Calculated properties

| Compound | Symmetry | Theory | Volume [Å³ per atom] | experiment |
|---|---|---|---|---|
| La₂MgMnO₆ | R3̄, no. 148 | r2SCAN+U | 11.7 | - |
| B₄Mg | Pnma, no. 62 | DFT-HSE06 | 8.8 | volume 9.04 Å³/atom (diffraction) |
| wollastonite (CaO₃Si) | P1̄, no. 2 | r2SCANh | 13.2 | volume 13.36 Å³/atom (diffraction) |
| BeGe₂N₄Zn | I4̄, no. 82 | DFT-r2SCAN | 10.2 | - |
| ordered ZnTe₀.₁₂₅Se₀.₈₇₅ | F4̄3m, no. 216 | DFT-HSE06 | 23.9 | - |
| Cu₉Ga₂Y | I4₁/amd, no. 141 | DFT-r2SCAN | 13.6 | - |
| Al₅As₃Se₃ | Cm, no. 8 | DFT-r2SCAN | 23.9 | - |
| GeNV₂ | P6₃/mmc, no. 194 | DFT-r2SCAN | 11.9 | - |
| olivine-type AsLiMnO₄ | - | r2SCAN+U | 11.6 | - |
| Ni₄O₅Zn | C2/m, no. 12 | DFT-r2SCAN | 9.2 | - |
| ScMn2B4 | Immm | DFT-r2SCAN | 9.2 | - |
| ZrCuSiAs-type LaZnAsO | P4/nmm | DFT-HSE06 | 19.1 | - |